First-principles data

When ordered Cd0.8Zn0.2O [R3m] is calculated with MACE-MPA-0 (machine-learned potential), the atomic volume is 16.1 Å^3/atom. When Al3Cu4 [I4/mmm] is calculated with MS-B86bl, the atomic volume is 12.9 Å^3/atom. When InGaAl2O6 [Cm] is calculated with DFT-r2SCAN, the atomic volume is 10.4 Å^3/atom. We ran DFT-r2SCAN on Sr2Ag3GaSn4 [P-4m2] and found that its atomic volume is 25.4 Å^3/atom. We ran DFT-r2SCAN on LiBa4TaNb2O12 [I4/mmm] and found that its atomic volume is 13.9 Å^3/atom. We ran AM05 on AgZnAsO4 [I-4] and found that its atomic volume is 14.9 Å^3/atom. We ran DFT-r2SCAN on Mn2NbVO8 [P2/m] and found that its atomic volume is 10.2 Å^3/atom. When Zr5Ru4Co [P4/mmm] (at 9 GPa) is calculated with PET-MAD-S 1.6 (machine-learned potential), the atomic volume is 16.2 Å^3/atom. We ran DFT-PBEsol on Mn2MoN [R3m] (biaxially strained by +2% in the (11-20) plane) and found that its atomic volume is 10.6 Å^3/atom. We ran DFT-r2SCAN on AgCu3 [C2/m] and found that its atomic volume is 13.0 Å^3/atom. We ran r2SCAN+D3(BJ) on C12H8N2O4 [P-1] (at 4 GPa) and found that its atomic volume is 7.9 Å^3/atom. In experiments on C12H8N2O4 (P-1) at ambient pressure, the volume is 9.78 Å³/atom (298 K, diffraction). We ran DFT-PBEsol on CrGaB2O6 [R-3] (ε_[0001] = +0.75%, uniaxial) and found that its atomic volume is 8.6 Å^3/atom.